Formula & Space group & System & Functional & Remark & Result & experimental value \\
\hline
rock-salt stannous selenide & - & - & PET-OMat-S (machine-learned potential) & - & volume 27.8 Å³ per atom & volume = 27.27 Å³/atom (diffraction) \\
GaAlO$_3$ & R$\bar{3}$c, No. 167 & - & MACE-MPA-0+D3(BJ) (machine-learned potential) & - & volume 9.3 Å³ per atom & - \\
ordered Sn$_{0.5}$Ge$_{0.5}$O & P4/nmm, No. 129 & - & rev-vdW-DF2 & - & energy of formation -1.33 eV per atom & - \\
TiVGe4 & F222 & -1.6% biaxial strain in the (001) plane & DFT-PBEsol & - & volume 14.5 Å³ per atom & - \\
CSi7 & R3m & - & DFT-PBEsol & - & volume 17.5 Å³ per atom & - \\
ordered Cd$_{0.2}$Zn$_{0.8}$Te & I$\bar{4}$m2, No. 119 & -0.5% strain applied along the [001] axis & bond-order (force field) & - & energy relative to the unstrained cell 0.080 meV/atom; uniaxial stress, positive in tension -0.177 GPa & - \\
CdSn$_2$Se$_2$Te & Imm2, No. 44 & - & MACE-MPA-0 (machine-learned potential) & - & volume 28.1 Å³ per atom & - \\
ordered In$_{0.5}$Ga$_{0.5}$As & Aem2, No. 39 & - & DFT-PBE & doubtful: it includes the strain energy of another functional's geometry & energy of formation -0.28 eV per atom & - \\
zinc zirconate & Pm$\bar{3}$m, No. 221 & 6 GPa & DFT-PBE & doubtful & density of states within about 0.2 eV of the Fermi level 0.212 states/eV per atom & - \\
TaW$_6$Mo & P2/m, No. 10 & - & EAM (force field) & - & volume 16.1 Å³ per atom & - \\
Ru$_3$Pt & P$\bar{6}$m2, No. 187 & biaxially strained by -1.5% in the (0001) plane & DFT-PBEsol & - & volume 13.5 Å³ per atom & - \\
Co3NiSi4 & R3 & at 3 GPa & DFT-PBEsol & - & lattice constant a 6.190 Å; lattice constant c 7.617 Å; density 6.856 g/cm³; mean distance to the nearest neighbour 2.298 Å; shortest distance from Ni to its first shell of neighbours 2.320 Å; longest distance from Ni to its first shell of neighbours 2.698 Å & - \\
Ga$_5$P$_2$As$_2$Sb & R3m, No. 160 & - & GFN1-xTB (tight binding) & - & bulk modulus 61 GPa & - \\
h-BN & P63/mmc & -2.25% biaxial strain in the (0001) plane, other dimensions held & rev-vdW-DF2 & without LO-TO splitting & top optical phonon 1474 cm⁻¹ & unstrained BN (hexagonal, AA' stacking, P63/mmc): highest zone-centre phonon = 1366 cm⁻¹ (Raman spectroscopy) \\
In$_3$Ga$_2$AlN$_6$ & Cm, No. 8 & [001], [010] shear strain component = +1.2% & GFN1-xTB (tight binding) & - & energy relative to the unstrained cell 0.235 meV/atom; shear stress 0.424 GPa & - \\
aurous sulfate & Fddd, No. 70 & - & r2SCAN+D4 & doubtful & hole mass (harmonic mean over directions) 1.220 m_e & - \\
ordered Cd$_{0.8}$Hg$_{0.2}$S & P6$_3$mc, No. 186 & - & Stillinger-Weber (force field) & - & lowest optical phonon at the zone centre (negative if imaginary) 23.91 cm⁻¹ & - \\
Heusler TiCo2Mn & Fm-3m & - & DFT-PBE & - & lowest optical phonon at the zone centre (negative if imaginary) 213.1 cm⁻¹ & - \\
GeBr4 & P-43m & - & r2SCAN+D3(BJ) & - & calculated band gap 2.71 eV & - \\
ScTi6Sn6 & P6/mmm & - & SevenNet-0 (machine-learned potential) & - & energy of formation -0.46 eV per atom & - \\
GeSb$_2$SeTe$_3$ & - & 2D sheet, uniaxial strain of -1% parallel to the shortest primitive vector & r2SCAN+rVV10 & - & calculated band gap 0.78 eV & - \\
Nb$_2$VN$_3$ & Cm, No. 8 & - & DFT-PBE & - & density of states within about 0.2 eV of the Fermi level 0.152 states/eV per atom & - \\
MnPdNi$_6$ & P4/mmm, No. 123 & - & DFT-PBE & - & volume 11.8 Å³ per atom & - \\
In2SbI & P63mc & - & PET-OMat-S+D3(BJ) (machine-learned potential) & - & shear modulus (Hill average) 7.54 GPa; Young's modulus (Hill average) 19.70 GPa; elastic constant C11 32.65 GPa; elastic constant C12 12.72 GPa; elastic constant C13 6.60 GPa; elastic constant C33 36.12 GPa & - \\
trilithium antimonide & Fm$\bar{3}$m, No. 225 & biaxially strained by +1.2% in the (111) plane & B3LYP & - & calculated smallest direct gap 3.265 eV & Li3Sb (Fm-3m): smallest direct gap = 3.1 eV (film, optical) \\
K$_2$NaGaP$_2$ & Ibam, No. 72 & - & revPBE & doubtful & hole mass (harmonic mean over directions) 0.588 m_e & - \\
CsBe$_2$BO$_3$F$_2$ & R32, No. 155 & 5 GPa & HSE06@PBE & - & calculated band gap 8.54 eV & CsBe2BO3F2 (R32) at ambient pressure: optical gap = 8.23 eV (UV absorption edge) \\
ordered Si$_{0.5}$Sn$_{0.5}$ & Pmma, No. 51 & -3% strain applied along the [010] axis & DFT (LDA) & doubtful: the k-mesh, or the interpolation on it, may be too coarse & lowest optical phonon at the zone centre (negative if imaginary) -45.69 cm⁻¹ & - \\
zinc telluride & F$\bar{4}$3m, No. 216 & - & DFT-PBE & - & bulk modulus 44 GPa & bulk modulus = 51 GPa \\
ordered Ta$_{0.5}$Nb$_{0.5}$P & Imm2, No. 44 & +4.5% uniaxial deformation along [010], cell otherwise fixed & WC & - & energy relative to the unstrained cell 32.69 meV/atom; uniaxial stress, positive in tension 14.22 GPa & - \\
MnFePt2Ni4 & Pmm2 & - & DFT-PBE & - & volume 12.6 Å³ per atom & - \\
ReSSe & R3m, No. 160 & - & LAK & - & density of states within about 0.2 eV of the Fermi level 0.879 states/eV per atom; mean Fermi velocity 2.609 10⁵ m/s & - \\